Computed values

| Compound | Symmetry | Case | lab value | Functional | Remark | Result |
|---|---|---|---|---|---|---|
| rhombohedral Hf$_{3}$ZrNi$_{7}$Ge$_{6}$ | R$\bar{3}$m | - | - | PBE | - | average DOS within approximately ±0.4 eV of the Fermi level 0.744 states/eV per atom; ΔH$_{mix}$ relative to Hf$_{4}$Ni$_{7}$Ge$_{6}$ (Im$\bar{3}$m) and Zr$_{4}$Ni$_{7}$Ge$_{6}$ (Im$\bar{3}$m) -1.138 meV atom⁻¹ |
| orthorhombic Fe$_{2}$PtPd(110) slab | Pmmm | 4.3 Å thick | - | PBE | - | vacuum work function 4.80 eV |
| monoclinic Mg$_{2}$Cd$_{3}$ZnTe$_{6}$ | P2 | Bi$_{Cd}$ defect (site 1 of 2), 1 out of 6 | - | PBE | - | length of lattice vector a 6.550 angstrom; cell parameter along the b axis 6.600 angstrom; lattice constant c 10.37 angstrom; average bond length at the dopant site (4 nearest neighbors) 3.114 angstrom; atomic volume change ΔΩ/Ω$_{0}$ 2.533 % |
| CoNiAs2 | P-3m1 | (10-10) surface, 9.4 Å film | - | PBE | - | average DOS within approximately ±0.2 eV of the Fermi level 0.651 states/eV per atom |
| δ-WN | P-6m2 | (11-20) surface, 5.7 Å film | WN (phase not stated): work function 5 eV (capacitor top electrode material) | PBE | - | vacuum work function 4.43 eV |
| trigonal In$_{2}$AlGaSSe$_{3}$ | P3m1 | - | - | r2SCAN+D3(BJ) | doubtful: the cell and its end members may not have kept one structure | ΔH$_{mix}$ relative to In$_{2}$Ga$_{2}$SSe$_{3}$ (P3m1) and In$_{2}$Al$_{2}$SSe$_{3}$ (P3m1) -10.39 meV atom⁻¹ |
| tetragonal Ga$_{2}$NAs | P$\bar{4}$m2 | - | - | PBEsol | - | average volume per atom 16.4 Å3/atom |
| monoclinic AlGaO$_{3}$(100) slab | - | 17.7 Å thick | AlGaO3 (alloy, R-3c): band gap 6.45 eV (film, XPS energy-loss onset) | PBEsol | - | calculated E$_{g}$ 3.23 eV |
| trigonal ScAlN$_{2}$(11$\bar{2}$0) slab | P3m1 | 8.3 Å thick | - | HSE06 | - | valence band maximum below the vacuum level 4.93 eV |
| tetragonal Fe$_{2}$PCl | P4mm | - | - | LDA | - | average DOS within approximately ±0.2 eV of the Fermi level 0.732 states/eV per atom; avg. Fermi velocity v$_{F}$ 2.324 10⁵ m/s; spin polarization near the Fermi level -27.58 %; max. atomic spin moment m$_{s}$ 2.011 μ_B |
| rutile MgF2 | P42/mnm | (001) surface, 13.7 Å film | bulk MgF2 (P42/mnm): band gap 12.4 eV (reflectance) | rVV10 | - | calculated lowest direct bandgap 5.846 eV |
| TiIn3O6 | R3 | - | - | r2SCAN | - | average DOS within approximately ±0.4 eV of the Fermi level 0.267 states/eV per atom; spin polarization near the Fermi level 57.16 %; max. atomic spin moment m$_{s}$ 0.321 μ_B |
| hexagonal NbWS$_{4}$ | P$\bar{6}$m2 | V$_{S}^{0}$ defect (next to 3 Nb), 24-atom simulation cell, with respect to the elemental phases | - | SevenNet-0 (machine-learned potential) | doubtful: it includes the strain energy of another functional's geometry | E$_{f}$ 2.15 eV |
| antifluorite potassium telluride(111) slab | - | 14.3 Å thick | - | PBEsol | - | CBM depth below vacuum 1.54 eV |
| trigonal Al$_{6}$As$_{5}$P(10$\bar{1}$0) slab | P31m | 6.0 Å thick | - | PBE | - | CBM depth below vacuum 4.45 eV |
| body-centered cubic tungsten | - | - | - | PBE | - | average DOS within approximately ±0.2 eV of the Fermi level 0.446 states/eV per atom; avg. Fermi velocity v$_{F}$ 8.097 10⁵ m/s |
| monoclinic HfTi | C2/m | - | - | PBE | - | average volume per atom 20.0 Å3/atom |
| cubic boron nitride | F$\bar{4}$3m | C$_{N}$ defect, 1 out of 27 | - | PBEsol | doubtful: the moment doesn't fit the electron count, so bands are partly filled on this k-mesh | total spin moment per cell 0.763 μ_B; max. atomic spin moment m$_{s}$ 0.123 μ_B |
| sodium hexafluoroarsenate | - | film with its surfaces parallel to the (001) planes, approximately 8 Å thick, indexed in the unit cell of the ordered structure | - | PBEsol | - | calculated E$_{g}$ 5.28 eV |
| CuAl3 | Pm-3m | (111) surface, 6.8 Å film | - | PBE | doubtful | average DOS within approximately ±0.2 eV of the Fermi level 0.415 states/eV per atom |
| low-temperature lithium arsenate | - | N$_{O}$ defect (site 3 of 3), 1 out of 16 | - | r2SCAN+rVV10 | - | energy of substitution 5.23 eV |
| BC8 germanium(110) slab | - | 7.3 Å slab, dangling bonds saturated with H | - | PBE | - | valence band maximum below the vacuum level 4.46 eV |
| cubic MgZnAl$_{4}$O$_{8}$ | F$\bar{4}$3m | - | - | LDA | doubtful | hole eff. mass (directional harmonic avg.) 1.168 m_e |
| cubic nickel disilicide | Fm$\bar{3}$m | - | - | LAK | - | average DOS within approximately ±0.4 eV of the Fermi level 0.263 states/eV per atom |
| monoclinic PtPd(100) slab | C2/m | 4.6 Å thick | - | PBE | - | specific surface energy 1.45 J/m2 |
| trigonal Hf$_{3}$ZrS$_{4}$Se$_{4}$ | P3m1 | nanosheet, thickness 1 layer | - | LDA | - | calculated lowest direct bandgap 0.498 eV |
| fcc palladium | - | - | - | PBE | - | average DOS within approximately ±0.2 eV of the Fermi level 2.241 states/eV per atom; avg. Fermi velocity v$_{F}$ 2.783 10⁵ m/s |
| orthorhombic Zr$_{2}$HfTiO$_{8}$ | Immm | Hf$_{Zr}^{0}$ defect, 36-atom supercell | - | PBEsol | - | average displacement of first-nearest-neighbor atoms away from the defect site -0.016 angstrom; greatest distance moved by any host atom 0.021 angstrom |
| rhombohedral PtAu(11$\bar{2}$0) slab | R$\bar{3}$m | 5.6 Å thick | - | PBEsol | - | vacuum work function 5.36 eV |
| orthorhombic Ga$_{3}$Sb$_{2}$As | Imm2 | F$_{i}^{0}$ defect, 30-atom supercell | - | PBE | - | calculated occupied-unoccupied gap 0.000 eV |
| trigonal Ge$_{2}$SiC(11$\bar{2}$0) slab | P3m1 | 5.3 Å thick | - | PBEsol | - | vacuum work function 5.03 eV |
| trigonal Cs$_{3}$BiSbBr$_{9}$ | P3m1 | - | - | PBEsol | - | average volume per atom 37.4 Å3/atom |